Computed values

[MS2] WMoCSi (Pmm2), +1% (100) biaxial strain: computed bandgap energy = 0.00 eV
[PBE0@PBE] GaAlN2 (P3m1): computed bandgap energy = 4.64 eV
[LAK] Ni5AuSn2 (Amm2), -4.5% uniaxial strain along [010], other dimensions held: computed bandgap energy = 0.00 eV
[optB88-vdW] Zr2S3Se (R3m): computed bandgap energy = 0.00 eV
[PBE] Hg4ZnS5 (R3m), -0.8% (10-10) biaxial strain: computed bandgap energy = 0.00 eV
[PBEsol] IrCoSi2 (P21), on the lattice of IrCoGe2: computed bandgap energy = 0.00 eV
[HSE06@PBE] orthorhombic perovskite MgGeO3: computed bandgap energy = 4.68 eV [observed: MgGeO3 (Pbca): optical gap 5.68 eV (polycrystal, 295 K, diffuse reflectance)]
[HSE06@PBE] WMoTe4 (P-6m2), +0.5% (0001) biaxial strain: computed bandgap energy = 1.09 eV